- Li<sub>2</sub>ZrTeO<sub>6</sub> (space group R3), under biaxial strain of -1.6% in the (0001) plane: PBE static dielectric constant 20.8
- ScAl<sub>3</sub>N<sub>4</sub> (space group Pm-3m): PW91 static dielectric constant 39.0; vs experimental value: Al0.75Sc0.25N (wurtzite, P63mc): static permittivity 12.5 (film, along c, impedance spectroscopy)
- SnTiO<sub>4</sub> (space group F-43m): PBEsol static dielectric constant 4.8
- B1 lithium chloride, under biaxial strain of +1.5% in the (110) plane: PBEsol static dielectric constant 12.6; vs experimental value: unstrained LiCl (Fm-3m): static permittivity 11.05 (static)
- zircon-type scandium phosphate: PBEsol static dielectric constant 11.4
- MgZnO2 (space group P3m1), -3% biaxial strain in the (0001) plane: PBEsol static dielectric constant 7.2
- Mg<sub>3</sub>ZnO<sub>4</sub> (space group Pm-3m), at 10 GPa: r2SCAN static dielectric constant 10.4
- Mg2OsH6 (space group Fm-3m), +1.5% biaxial strain in the (111) plane: PBEsol static dielectric constant 17.5